First-principles data

1. Ni2MnFe [P4/mmm]: PET-OMat-S (machine-learned potential) bulk modulus 84 GPa
2. MgHfAs2 [I-42d]: DFT-PBEsol bulk modulus 57 GPa
3. Co4Ni3PtB4 [Amm2]: PET-OMat-S (machine-learned potential) bulk modulus 249 GPa
4. cubic CaRbF3: PET-MAD-S 1.6+D3(BJ) (machine-learned potential) bulk modulus 55 GPa [experimental value: bulk modulus 50 GPa (295 K, high-pressure neutron powder diffraction)]
5. CaSn3SeS3 [P4/mmm]: DFT-r2SCAN bulk modulus 57 GPa
6. Fe2PtPd [Pmmm]: SevenNet-0 (machine-learned potential) bulk modulus 132 GPa
7. YGaAlN3 [P21]: MACE-MPA-0+D3(BJ) (machine-learned potential) bulk modulus 163 GPa
8. RuCoNiPdSi8 [R3m]: PET-OMat-S (machine-learned potential) bulk modulus 147 GPa
9. Si4C2SnGe [I-4]: DFT-PBEsol bulk modulus 122 GPa
10. RuCoNi [P3m1]: MACE-MPA-0 (machine-learned potential) bulk modulus 228 GPa
11. ordered Ga0.5Al0.5P [P-4m2]: PET-OMat-S (machine-learned potential) bulk modulus 78 GPa
12. strontium tellurite (SrTeO3) [P21/m]: SevenNet-0+D3(BJ) (machine-learned potential) bulk modulus 44 GPa
13. Nb2Mo3 [C2/m]: PET-MAD-S 1.6 (machine-learned potential) bulk modulus 155 GPa
14. MgZnHf2O6 [R3]: MACE-MPA-0+D3(BJ) (machine-learned potential) bulk modulus 165 GPa
15. Ta3Fe [Fm-3m]: DFT-PBEsol bulk modulus 226 GPa
16. Ag5Hg [P3m1]: PET-OMat-S (machine-learned potential) bulk modulus 76 GPa